PET-MAD-S 1.6 (machine-learned potential) gives InAuAgSn [P3m1, No. 156] an elastic constant C44 of 23.93 GPa and a Hill-averaged Poisson ratio of 0.420.

DFT (PBEsol) predicts that GaBPSb [P3m1, No. 156] has a bulk modulus K of 92 GPa.

DFT (PBEsol) predicts that AlB2N3 [I-4m2] (+0.8% biaxial strain in the (001) plane) has a mean atomic volume of 7.4 Å³ per atom.

r2SCAN meta-GGA gives SrZn2Sb2 [P-3m1, No. 164] a mean atomic volume of 27.3 Å³ per atom. Experimentally, it has a volume of 27.06 Å³/atom (diffraction).

DFT (PBEsol) predicts that carobbiite (potassium fluoride) has a maximum zone-centre phonon frequency ω_max of the modelled cell of 202.6 1/cm.

DFT-LDA gives NbRuSb [F-43m, No. 216] (cell parameters taken from NbFeSb) a frequency of the lowest Γ-point optical mode (negative values denote imaginary frequencies) of 242.7 1/cm.

HSE06@PBE gives periclase (magnesium oxide) a calculated VBM–CBM gap of 6.47 eV. Experiment gives it a band gap of 7.8 eV (direct).

DFT (PBEsol) predicts that K7LiS4 [P-43m, No. 215] has a ⟨ε∞⟩ of 3.268, a mean long-wavelength refractive index of 1.808 and a signed birefringence (nε − nω) of 0.000.

PET-OMat-S (machine-learned potential) gives cubic perovskite cesium cadmium fluoride [Pm-3m, No. 221] (+1% isotropic strain within the (001) plane) a mean atomic volume of 19.2 Å³ per atom.

rSCAN predicts that Na2BrCl [P4/mmm, No. 123] has a harmonic mean of the directional hole effective masses of 1.141 m₀ and a mixing energy relative to NaCl and NaBr in the Fm-3m structure of 12.79 meV atom⁻¹.

DFT (PBE) gives BAlP2 [P-4m2] a calculated VBM–CBM gap of 0.53 eV.

PET-OMAD-S (machine-learned potential) gives 3C-silicon carbide [F-43m, No. 216] (+3.6% shear, axes [001] and [110]) an E_strained − E_unstrained of 9.312 meV atom⁻¹ and a shear stress of 8.022 GPa.